{"compound": "Mg2Al2Po5", "space_group": "P-3m1", "method": "DFT-HSE06", "calculated min. direct gap [eV]": 0.26, "calculated Eg^SOC [eV]": 0.00}
{"compound": "monoclinic SnSe3", "space_group": "#11", "method": "DFT-HSE06", "calculated min. direct gap [eV]": 0.36, "calculated Eg^SOC [eV]": 0.22}
{"compound": "orthorhombic GaAsO4", "space_group": "#65", "method": "DFT-HSE06", "calculated min. direct gap [eV]": 2.82, "calculated Eg^SOC [eV]": 2.82}
{"compound": "ThNiSn", "space_group": "F-43m", "method": "DFT-HSE06", "calculated min. direct gap [eV]": 0.61, "calculated Eg^SOC [eV]": 0.20}
{"compound": "scheelite GdVO4", "method": "DFT-HSE06", "calculated min. direct gap [eV]": 4.48}
{"compound": "tetragonal Ba2CuWO6", "space_group": "#139", "method": "DFT-r2SCAN", "calculated min. direct gap [eV]": 1.43}
{"compound": "orthorhombic BiMoO4", "space_group": "#52", "method": "DFT-HSE06", "calculated min. direct gap [eV]": 0.58}
{"compound": "double perovskite Ca2ScSbO6", "method": "DFT-HSE06", "calculated min. direct gap [eV]": 5.98}
{"compound": "A-type Dy2O3", "method": "DFT-HSE06", "remark": "4f levels left out", "calculated min. direct gap [eV]": 5.93, "experimental value": "Dy2O3 (Ia-3): band gap 5.0 eV"}
{"compound": "hexagonal DyHI2", "space_group": "#194", "method": "DFT-HSE06", "remark": "4f levels left out", "calculated min. direct gap [eV]": 3.96, "calculated Eg^SOC [eV]": 3.49}
{"compound": "tetragonal CuInGeS4", "space_group": "#82", "method": "DFT-HSE06", "calculated min. direct gap [eV]": 2.41, "calculated Eg^SOC [eV]": 2.41}
{"compound": "orthorhombic MgV2O5", "space_group": "#63", "method": "r2SCANh", "calculated min. direct gap [eV]": 3.10, "D_calc [g/cm3]": 3.42, "energy above the lowest-energy combination of other phases [meV/atom]": 6}
{"compound": "tetragonal AgMg2InTe4", "space_group": "#121", "method": "DFT-HSE06", "calculated min. direct gap [eV]": 2.05}
{"compound": "tetragonal CoO2", "space_group": "#87", "method": "DFT-HSE06", "calculated min. direct gap [eV]": 1.92}
{"compound": "ilmenite-type LiNbO3", "method": "DFT-HSE06", "calculated min. direct gap [eV]": 5.50, "experimental value": "LiNbO3 (R3c): smallest direct gap 3.9 eV (single crystal, 298 K, direct transition)"}
{"compound": "defect chalcopyrite CdAl2Se4", "space_group": "I-4", "method": "DFT-HSE06", "calculated min. direct gap [eV]": 3.14, "experimental value": "band gap 3.08 eV (13 K, optical energy gap)"}
{"compound": "monoclinic ordered BeGeAs0.5P1.5", "space_group": "#5", "method": "DFT-HSE06", "calculated min. direct gap [eV]": 1.80, "calculated Eg^SOC [eV]": 1.43}
{"compound": "wurtsalt ZnZrN2", "space_group": "#156", "method": "DFT-HSE06", "calculated min. direct gap [eV]": 3.94, "calculated Eg^SOC [eV]": 3.20}
{"compound": "B-Ta2O5", "space_group": "C2/c", "method": "DFT-HSE06", "calculated min. direct gap [eV]": 4.94, "experimental value": "Ta2O5 (Amm2): band gap 4.0 eV (powder, diffuse reflectance)"}
{"compound": "orthorhombic Cu2MgSiS4", "space_group": "#31", "method": "DFT-HSE06", "calculated min. direct gap [eV]": 3.09, "experimental value": "band gap 3.2 eV (powder, UV/Vis/NIR diffuse reflectance)"}
{"compound": "orthorhombic YInN2", "space_group": "#33", "method": "DFT-HSE06", "calculated min. direct gap [eV]": 2.78, "calculated Eg^SOC [eV]": 2.59, "D_calc [g/cm3]": 5.80, "energy above the lowest-energy combination of other phases [meV/atom]": 152}
{"compound": "monoclinic Na2Cu2ThSe4", "space_group": "#12", "method": "DFT-HSE06", "calculated min. direct gap [eV]": 1.49}
{"compound": "rhombohedral ZnMnO3", "space_group": "#148", "method": "DFT-HSE06", "calculated min. direct gap [eV]": 3.51, "D_calc [g/cm3]": 5.73, "energy above the lowest-energy combination of other phases [meV/atom]": 18}
{"compound": "orthorhombic YSc3O6", "space_group": "#73", "method": "DFT-HSE06", "calculated min. direct gap [eV]": 5.79}
{"compound": "monoclinic Pd2P2O7", "space_group": "#15", "method": "DFT-HSE06", "calculated min. direct gap [eV]": 2.96, "calculated Eg^SOC [eV]": 2.85}
{"compound": "yellow-phase RbSnI3", "method": "DFT-HSE06", "calculated min. direct gap [eV]": 2.68}
{"compound": "monoclinic Ag2MgSiSe4", "space_group": "#7", "method": "DFT-HSE06", "calculated min. direct gap [eV]": 2.40}
{"compound": "tetragonal AgCd2AlS4", "space_group": "#121", "method": "r2SCANh", "calculated min. direct gap [eV]": 2.51, "calculated Eg^SOC [eV]": 2.45, "D_calc [g/cm3]": 4.36, "energy above the lowest-energy combination of other phases [meV/atom]": 0}
{"compound": "orthorhombic SrSnS3", "space_group": "#62", "method": "HSE06+D3", "calculated min. direct gap [eV]": 1.94, "calculated Eg^SOC [eV]": 1.63, "D_calc [g/cm3]": 4.64, "energy above the lowest-energy combination of other phases [meV/atom]": -32}
{"compound": "monoclinic C6H8N4S", "space_group": "#14", "method": "r2SCAN+rVV10", "calculated min. direct gap [eV]": 3.13}
{"compound": "α'-Sr2SiO4", "space_group": "#62", "method": "DFT-HSE06", "calculated min. direct gap [eV]": 6.34}
{"compound": "orthorhombic Ba2SnTe3", "space_group": "#62", "method": "DFT-HSE06", "calculated min. direct gap [eV]": 1.55}